First-principles data

formula; symmetry; functional; remark; result; measured
HgTe; P3221; DFT (PBEsol); without LO-TO splitting; highest-frequency Γ mode without LO–TO splitting 165 cm^-1; HgTe (zinc blende, F-43m): highest zone-centre phonon 116 cm⁻¹ (film, 1.5 K, resonant Raman scattering)
CuPbK2I6; Fm-3m; DFT (PBEsol); -; enthalpy of formation -0.92 eV atom⁻¹; -